First-principles data

Within r2SCAN meta-GGA, Cd2SnGeAs4 (Ama2) is found to have a volume per atom of 27 Å^3/atom.
Within HSE06 hybrid DFT, Ta$_2$RuGe$_2$ (P4/mbm, #127) is found to have a volume per atom of 16 Å^3/atom.
When K3CrO8 (I-42m) is measured, the volume is 14.14 Å³/atom (173 K, diffraction). K3CrO8 (I-42m) was studied in DFT (PBEsol), where its volume per atom equals 14 Å^3/atom.
Au$_3$PSe$_4$ (Pmn2$_1$, #31) was studied in PBE0, where its volume per atom equals 26 Å^3/atom.
Within PET-MAD-S 1.6 (machine-learned potential), In$_2$Ga$_3$P$_4$Sb (R3m, #160) (-1.5% axial strain in the [11$\bar{2}$0] direction) is found to have a volume per atom of 24 Å^3/atom.
BaCa$_3$Mg$_4$Bi$_4$H$_4$ (I4mm, #107) was studied in DFT (PBEsol), where its volume per atom equals 22 Å^3/atom.
Ti$_6$Nb$_3$FeRu$_2$ (Cmmm, #65) (-4.5% axial strain in the [100] direction) was studied in HSE06 hybrid DFT, where its volume per atom equals 15 Å^3/atom.
Ni3N (P6322) (-3% uniaxial strain along [11-20]) was studied in r2SCAN meta-GGA, where its volume per atom equals 10 Å^3/atom.
BaOsGeO$_6$ (P312, #149) was studied in MACE-MPA-0 (machine-learned potential), where its volume per atom equals 15 Å^3/atom.
Within DFT-LDA, VCrMnGe (F-43m) (remark: doubtful) is found to have a volume per atom of 12 Å^3/atom.
Mg$_2$Zn$_3$O$_5$ (Imm2, #44) ((001)-plane biaxial strain: -3%) was studied in MACE-MPA-0 (machine-learned potential), where its volume per atom equals 12 Å^3/atom.
OsO$_2$F$_4$ (P6$_1$, #169) ((0001)-plane biaxial strain: +1.5%) was studied in rVV10, where its volume per atom equals 14 Å^3/atom.